DFT results

r2SCAN+D3(BJ) predicts that WReS<sub>4</sub> in Cm, no. 8 has a volume per atom of 17.8 A^3/atom.
Measurements on HgS (α (trigonal)) find a band gap of 2.0 eV. PW91 gives HgS in P63mc a theoretical electronic band gap of 0.00 eV.
rVV10 gives GeIn<sub>3</sub>SbSe<sub>7</sub> in P3m1, no. 156 a unit-cell edge length a of 4.078 angstrom, a unit cell dimension c of 22.05 angstrom, a crystal density of 5.709 g cm⁻³, an avg. NN distance r<sub>NN</sub> of 2.792 angstrom, a shortest center-to-vertex distance in the Ge coordination polyhedron of 2.854 angstrom and a maximum distance from Ge to its first-shell neighbors of 2.871 angstrom.
optB88-vdW predicts that Ba<sub>3</sub>Ti<sub>2</sub>SnO<sub>9</sub> in P4/mmm, no. 123 has an effective mass of electrons of 0.48 m_0.
MACE-MPA-0 (machine-learned potential) predicts that CoCu in P-3m1 (remark: without LO-TO splitting) has an ω<sub>max</sub>(Γ) of 247 cm^-1.
HSE06 gives Zr3S2Se4 in C2/m (on the lattice of Sn3S2Se4) a theoretical smallest valence-to-conduction band gap at the same k-point of 1.721 eV.
Experiment gives MnPtGa (P63/mmc) a volume of 15.08 Å³/atom (diffraction). PBE gives hexagonal MnPtGa in P63/mmc (no spin) a volume per atom of 14.0 A^3/atom.
r2SCAN gives Ta2SiGe in Pmm2 (+1.5% uniaxial strain along [010]) a volume per atom of 16.3 A^3/atom.
Measurements on Si (Fd-3m) find a shear modulus of 66.2 GPa and a Young's modulus of 170 GPa (single crystal, LSI chip). Tersoff (force field) gives hexagonal diamond Si in P63/mmc a G<sub>VRH</sub> of 51.96 GPa, an E<sub>VRH</sub> of 132.4 GPa, a C11 of 172.3 GPa, a C12 of 69.28 GPa, a C13 of 51.80 GPa and a C33 of 189.8 GPa.
PBEsol predicts that zinc metasilicate in R32, no. 155 (under uniaxial strain of -2% in the [0001] direction) (remark: doubtful) has a directional harmonic mean hole mass ⟨1/m<sub>h</sub>*⟩⁻¹ of 1.287 m_0.
PBEsol gives Hf2ZrGeS8 in Pmm2 (under an applied pressure of 4.5 GPa) a unit-cell edge length a of 4.554 angstrom, a b lattice parameter of 7.818 angstrom, a unit cell dimension c of 6.344 angstrom, a crystal density of 5.715 g cm⁻³, an avg. NN distance r<sub>NN</sub> of 2.416 angstrom and an avg. NN distance at the Ge site (8 neighbors) of 2.658 angstrom.
HSE06 gives Ge3Si3N8 in P-6 a theoretical smallest valence-to-conduction band gap at the same k-point of 4.765 eV.
LDA gives Ga2BAs3 in Imm2 (-3% biaxial strain in the (010) plane, other dimensions held) a theoretical electronic band gap of 0.24 eV.
PET-MAD-S 1.6 (machine-learned potential) gives InGaAlAs<sub>3</sub> in P3m1, no. 156 a bulk elastic modulus of 62 GPa.
PBE gives double perovskite Ba<sub>2</sub>ScNbO<sub>6</sub> a Debye temperature Θ<sub>D</sub> from the average sound velocity of 536.4 K.
Experiment gives Cu4Al3 (monoclinic) a band gap of 0 eV (metallic, no gap). WC gives Cu<sub>4</sub>Al<sub>3</sub> in C2/m, no. 12 a theoretical electronic band gap of 0.00 eV.
revTPSS gives Ca<sub>3</sub>LaGe<sub>8</sub> in P-4m2, no. 115 a density of states N(E) averaged over approximately E<sub>F</sub> ± 0.4 eV of 0.321 states/eV per atom.
PBE predicts that NaLiCrO<sub>4</sub> in Cmcm, no. 63 has a theoretical smallest valence-to-conduction band gap at the same k-point of 2.689 eV.
HSE06@PBE predicts that ordered Hf<sub>0.5</sub>Zr<sub>0.5</sub>O<sub>2</sub> in P2<sub>1</sub>/m, no. 11 (ε<sub>biax</sub> = -2% in the (001) plane) has a theoretical electronic band gap of 6.17 eV.
rigid-ion Morse (force field) gives ordered Mg<sub>0.75</sub>Zn<sub>0.25</sub>O in Cmmm, no. 65 (under uniaxial strain of -0.8% in the [010] direction) a volume per atom of 9.4 A^3/atom.
PBEsol predicts that anatase-type SnO2 in I41/amd (-1.2% biaxial strain in the (001) plane) (remark: doubtful) has a directional harmonic mean hole mass ⟨1/m<sub>h</sub>*⟩⁻¹ of 4.720 m_0.
LDA predicts that ordered Sn<sub>0.625</sub>Ge<sub>0.375</sub>O in Cm, no. 8 has a directional harmonic mean hole mass ⟨1/m<sub>h</sub>*⟩⁻¹ of 1.319 m_0.
r2SCAN predicts that ordered Na<sub>0.8</sub>Li<sub>0.2</sub>Br in I4/mmm, no. 139 has a theoretical electronic band gap of 5.01 eV.
LDA gives PbSn<sub>4</sub>Te<sub>5</sub> in I4/mmm, no. 139 (remark: doubtful: it includes the strain energy of another functional's geometry) a ΔE<sub>f</sub> of -0.30 eV atom⁻¹.